Computed values

We ran BLYP+D3(BJ) on GaAlO₃ (Cm) ((100)-plane biaxial strain: +1%) and found that its directionally averaged hole effective mass (harmonic mean) is 3.485 m_e.

In experiments on Fe (Im-3m), the longitudinal speed of sound is 5.95 km/s (polycrystal, 295 K), the transverse speed of sound is 3.24 km/s (α, 298 K) and the Debye temperature is 470 K (α (bcc), ferromagnetic). When bcc Fe (Im-3m) is calculated with CHGNet 0.3.0 (machine-learned potential), the longitudinal sound velocity v_l (polycrystalline) is 4.226 km/s, the transverse elastic wave velocity in the polycrystal is 1.786 km/s and the Debye temperature (elastic) is 266.0 K.

Measurements on unstrained CuRhO2 (R-3m) find a volume of 11.71 Å³/atom (diffraction). We ran PET-OMAD-S (machine-learned potential) on delafossite CuRhO2 (R-3m) (+1.2% biaxial strain in the (0001) plane) and found that its volume per atom is 11.7 Å³ per atom.

When rhombohedral Sb (R-3m) (-0.75% uniaxial strain along [1-100]) is calculated with WC (remark: doubtful), the density of states within about 0.2 eV of the Fermi energy is 0.071 states/eV per atom.

Measurements on CaH2 (orthorhombic, Pnma) at ambient pressure find a density of 1.9 g/cm³ (calculated from unit cell). We ran DFT (PBE) on calcium dihydride (Fm-3m) (P = 16 GPa) and found that its ρ_calc is 2.217 g/cm3, its average nearest-neighbor distance ⟨d_NN⟩ is 2.171 Å and its minimum distance from Ca to any other atom is 2.171 Å.

Measurements on unstrained Cu2ZnSnSe4 (I-42m) find a volume of 22.93 Å³/atom (diffraction). When kesterite copper zinc tin selenide (I-4) ((001)-plane biaxial strain: +1.2%) is calculated with PET-MAD-S 1.6 (machine-learned potential), the volume per atom is 23.4 Å³ per atom.

We ran DFT (PBEsol) on Ta₃WVC₅ (Imm2) ((001)-plane biaxial strain: +2%) and found that its density of states within about 0.2 eV of the Fermi energy is 0.470 states/eV per atom, its total energy per atom referenced to zero strain is 16.98 meV per atom and its direction-averaged in-plane stress σ_ip (positive for tension) is 12.57 GPa.

We ran DFT (PBEsol) on MoSiC₂ (P6₃mc) and found that its a is 3.090 Å, its c-axis lattice parameter is 11.11 Å, its ρ_calc is 5.353 g/cm3 and its average nearest-neighbor distance ⟨d_NN⟩ is 1.924 Å.

When GeAs₂S₂Te₂ (I-4m2) is calculated with DFT (PBE), the ρ_calc is 5.364 g/cm3, the average nearest-neighbor distance ⟨d_NN⟩ is 2.700 Å, the a is 5.670 Å, the c-axis lattice parameter is 10.43 Å and the mean distance between the arsenic site and the 6 closest atoms is 2.805 Å.

We ran DFT (PBE) on Fe5Co4Pt (P4/mmm) and found that its net magnetic moment μ is 2.12 Bohr magnetons per atom.

We ran MACE-MPA-0 (machine-learned potential) on VTaCSi (R3m) and found that its bulk modulus B is 176 GPa.

We ran r2SCAN meta-GGA on Ni₃Al₂ (P4/mmm) ((001)-plane biaxial strain: +2.25%) and found that its net magnetic moment μ is 0.07 Bohr magnetons per atom.

When PbTi₂SnO₆ (P4/mmm) is calculated with MACE-MPA-0+D3(BJ) (machine-learned potential), the ΔH_f is -2.46 eV atom⁻¹.

We ran PBE+D3(BJ) on TaSnS₂Se₂ (C2/m) and found that its volume per atom is 22.9 Å³ per atom.

Experimentally, Ag (Fm-3m) has a plasma energy of 9.2 eV (Drude plasma energy). We ran DFT-LDA on Ag (Fm-3m) and found that its density of states within about 0.2 eV of the Fermi energy is 0.276 states/eV per atom, its mean Fermi speed is 13.84 10⁵ m/s, its direction-averaged Drude plasma frequency is 8.956 eV and its ⟨ρλ⟩ (orientational average) is 8.671 10⁻¹⁶ Ω m².

When ordered HgS₀.₅Se₀.₅ (Pmc2₁) is calculated with Stillinger-Weber (force field), the relative energy E_rel (reference: Cm ordering) is -1.901 meV per atom.

When a sheet of HfPtSe2Te2 is calculated with DFT-LDA, the calculated bandgap energy is 0.20 eV.

We ran r2SCAN meta-GGA on MoRh (Cmmm) (on the lattice of MoAg) and found that its density of states within about 0.2 eV of the Fermi energy is 1.441 states/eV per atom and its mean Fermi speed is 3.912 10⁵ m/s.

We ran DFT (PBE) on CoMo₃ (R-3m) (remark: not the ground state) and found that its ΔH_f is 0.21 eV atom⁻¹.

When Sn₂Si₅ (Imma) is calculated with PET-OMat-S (machine-learned potential), the ΔH_f is 0.11 eV atom⁻¹.

When ZrNb₂ (I4/mmm) is calculated with DFT (PBEsol), the density of states within about 0.2 eV of the Fermi energy is 1.484 states/eV per atom.

When ScHf₂Nb (Pmm2) ((001)-plane biaxial strain: -2%) is calculated with SevenNet-0 (machine-learned potential) (remark: doubtful: it relaxed to a cell whose proportions differ from the given one's by over 8%), the total energy per atom referenced to zero strain is 3.259 meV per atom and the direction-averaged in-plane stress σ_ip (positive for tension) is -1.097 GPa.

We ran PET-OMat-S (machine-learned potential) on NiAg₂Al₃ (P4/mmm) ((001)-plane biaxial strain: +1.5%) and found that its volume per atom is 15.2 Å³ per atom.

We ran r2SCAN meta-GGA on InAlO₃ (R32) and found that its calculated bandgap energy is 3.23 eV.